Ba1 O6 Sb1 Sr1 Y1 (I4̄, tetragonal) by DFT-HSE06 (remark: doubtful: two programs disagree under PBEsol) → theoretical band gap Eg 5.7 eV
Hf1 Mo1 O6 Sr2 (Fm3̄m, cubic) by rMS-RPBEl → theoretical band gap Eg 0.0 eV
Br4 C6 O6 Ru2 (C2/m, monoclinic) by GW (G0W0 from HSE06) → theoretical band gap Eg 5.2 eV
Rh1 V1 (Pmma, orthorhombic) by PBEsol+SOC → theoretical band gap Eg 0.0 eV
Hf2 Mo1 (C2/m, monoclinic), on the lattice of Ti2Mo by DFT-HSE06 → theoretical band gap Eg 0.0 eV
GaB2N2P (P3m1) by DFT-HSE06 → theoretical band gap Eg 1.3 eV
Ge1 Mg1 Se3 Zn1 (P3m1, trigonal) by DFT-PBEsol → theoretical band gap Eg 0.0 eV
Pb3 Se2 Sn2 Te3 (C2/m, monoclinic) by HISS → theoretical band gap Eg 0.5 eV
Al5 As3 N7 P1 (P3m1, trigonal) by DFT-r2SCAN → theoretical band gap Eg 0.0 eV
cubic perovskite lanthanum gallate by DFT-HSE06 → theoretical band gap Eg 4.8 eV [experiment: LaGaO3 (Pnma): band gap 4.4 eV]
Pb1 Sn4 Te5 (I4/mmm, tetragonal) by DFT-r2SCAN → theoretical band gap Eg 0.3 eV
Sn3Ge3Cl16 (P1), +3% uniaxial strain along [100] by DFT (LDA) → theoretical band gap Eg 1.5 eV
carbon ditelluride (Pbcn, orthorhombic), +1.6% biaxial strain in the (001) plane, other dimensions held by HSEsol → theoretical band gap Eg 1.7 eV
Ag1 Ca2 (Pnma, orthorhombic) by r2SCAN-L → theoretical band gap Eg 0.0 eV
S4 Sn3 Te2 (P3m1, trigonal) by HSE06+D3(BJ) → theoretical band gap Eg 0.0 eV
CaLa2Zn6 (P6/mmm) by DFT (LDA) → theoretical band gap Eg 0.0 eV
Ge3 Mn2 Pt1 Sc3 (Amm2, orthorhombic), no spin by DFT-r2SCAN → theoretical band gap Eg 0.0 eV
Fe1 Li1 S2 (I4̄2d, tetragonal) by DFT-PBEsol → theoretical band gap Eg 0.3 eV
Ba2 Sn1 Te3 (C2/c, monoclinic), +1.5% biaxial strain in the (001) plane, other dimensions held by AM05 → theoretical band gap Eg 1.9 eV
N7 Nb2 Ti3 V2 (R3m, rhombohedral), at 20 GPa by LAK → theoretical band gap Eg 0.0 eV
Cs4 S3 Se2 Te1 (Cc, monoclinic), P1 order with 62% unlike pairs by DFT-HSE06 (remark: doubtful: a label or description may not fit the structure that was computed) → theoretical band gap Eg 1.9 eV
TiCoSi (P-62m), -3% biaxial strain in the (10-10) plane by DFT-PBEsol → theoretical band gap Eg 0.0 eV
LaTeF (P4/nmm), on the lattice of SmTeF by DFT-HSE06 → theoretical band gap Eg 0.7 eV
Br1 C3 F3 N2 S3 (P2₁/m, monoclinic), on the lattice of C3H3BrN2S3 by HSE06+D3(BJ) → theoretical band gap Eg 2.3 eV
Ca1 Hf1 N2 O8 (P3̄, trigonal) by DFT-HSE06 → theoretical band gap Eg 5.4 eV
pyrochlore Y₂Mo₂O₇ by DFT-HSE06 → theoretical band gap Eg 0.0 eV
Tl6 Zr1 (Fm3̄m, cubic), on the lattice of ZrIn6 by DFT-HSE06 → theoretical band gap Eg 0.0 eV
Zn7CuO8 (P4/mmm), +1% biaxial strain in the (110) plane by DFT-r2SCAN → theoretical band gap Eg 0.0 eV
cotunnite hafnium oxide, +2% uniaxial strain along [010] by QSGW → theoretical band gap Eg 6.0 eV [experiment: unstrained HfO2 (amorphous): band gap 5.7 eV (electron energy loss spectroscopy)]
MgNi4Ga3 (R-3m), at 4 GPa by DFT-PBEsol → theoretical band gap Eg 0.0 eV
Al1 Na1 S2 (R3̄m, rhombohedral) by DFT-HSE06 → theoretical band gap Eg 2.0 eV
Sb4S3 (R-3m), +2% biaxial strain in the (0001) plane by HSEsol → theoretical band gap Eg 0.0 eV